Computed values

rock-salt LaS (space group Fm-3m) by GGA-PBE → lattice constant a 5.887 Å, density 5.565 g/cm³, mean distance to the nearest neighbour 2.944 Å; vs observed: a = 5.85 Å, density = 5.75 g/cm³ (293 K)
tetragonal AlInN2 (space group I-42d) by LDA → volume 12.5 Å³ per atom
rhombohedral WGa3In3O12 (space group R3), (0001) plane strained biaxially by +2%, remaining dimensions unchanged by HSE06@PBE → calculated band gap 3.15 eV
orthorhombic cadmium monoantimonide (space group Pbca) by GGA-PBE → formation energy -0.04 eV per atom; vs observed: formation enthalpy = -14.4 kJ/mol (298 K)
orthorhombic AgCo3Ba2O6 (space group Fmmm) by PBE+U → formation energy -1.73 eV per atom
In (space group R-3m) by GGA-PBEsol (remark: without LO-TO splitting) → highest zone-center phonon 97 cm⁻¹
orthorhombic C2GeSi5 (space group Cmm2) by r²SCAN → volume 15.1 Å³ per atom
trigonal Ga2In2SSe3 (space group P3m1), -0.5% isotropic strain within the (0001) plane by LDA → volume 25.0 Å³ per atom
K2Na2OCl2 (space group I4/mmm) by SevenNet-l3i5 (machine-learned potential) → shear modulus (Hill average) 8.00 GPa, Young's modulus (Hill average) 20.87 GPa, elastic constant C11 31.00 GPa, elastic constant C12 4.79 GPa, elastic constant C13 12.52 GPa, elastic constant C33 45.34 GPa
hexagonal AlAu4Ag (space group P-6m2), same cell size and shape as AgAu4In by WC → density of states within about 0.2 eV of the Fermi level 0.300 states/eV per atom
LiPbH3 (space group Pm-3m) by GGA-PBE → volume 11.3 Å³ per atom
hexagonal AlCo3YSi (space group P-6m2) by GGA-PBE → density 6.263 g/cm³, mean distance to the nearest neighbour 2.444 Å
zinc-blende ZnS (space group F-43m) by PET-OMat-S (machine-learned potential) → volume 20.2 Å³ per atom; vs observed: volume = 19.84 Å³/atom (diffraction)
cubic perovskite caesium cadmium fluoride (space group Pm-3m) by GGA-PBE → electron effective mass 0.41 electron masses
cubic strontium titanium trioxide (space group Pm-3m), same cell size and shape as SrHfO3 by GGA-PBEsol → Poisson's ratio (Hill average) 0.169, longitudinal speed of sound in a polycrystal 6.481 km/s, transverse speed of sound in a polycrystal 4.089 km/s, elastic Debye temperature 559.8 K; vs observed: unstrained SrTiO3 (Pm-3m): Poisson's ratio = 0.24, Debye temperature = 490 K; unstrained SrTiO3 (perovskite structure, Pm-3m): transverse speed of sound = 4.78 km/s (polycrystal); unstrained SrTiO3 (perovskite, cubic, Pm-3m): longitudinal speed of sound = 8.029 km/s (298 K, Hill average of single-crystal constants, ultrasonic pulse)
trigonal Bi4SnTe7 (space group P-3m1) by rev-vdW-DF2 → calculated band gap 0.31 eV
tetragonal AuPt (space group P4/mmm) by GGA-PBE → volume 16.7 Å³ per atom
tetragonal CdPbS2 (space group P4/mmm) by GGA-PBEsol → formation energy -0.49 eV per atom
orthorhombic Al3GaFeNd (space group Pmma) by GGA-PBE → volume 17.9 Å³ per atom
LaRu3Sn2 (space group P6/mmm) by GGA-PBE → volume 20.4 Å³ per atom
tetragonal HfGeSi4N8 (space group I-4), (001) plane strained biaxially by -4.5%, remaining dimensions unchanged by GGA-PBE → energy relative to the unstrained cell 74.19 meV/atom, mean in-plane stress, positive in tension -25.57 GPa
trigonal Sn2SiGe3 (space group P3m1) by PET-OMAD-S (machine-learned potential) → lowest optical phonon at the zone centre (negative if imaginary) 29.21 cm⁻¹
trigonal AuSbPBr (space group P3m1), P = 2 GPa by r2SCAN+D4 → density of states within about 0.2 eV of the Fermi level 0.340 states/eV per atom
trigonal InLiTl2Cl6 (space group P-3m1), P = 2 GPa by GGA-PBE → lattice constant a 6.929 Å, lattice constant c 6.059 Å, density 4.898 g/cm³, mean distance to the nearest neighbour 2.710 Å, shortest distance from In to its first shell of neighbours 2.519 Å, longest distance from In to its first shell of neighbours 2.519 Å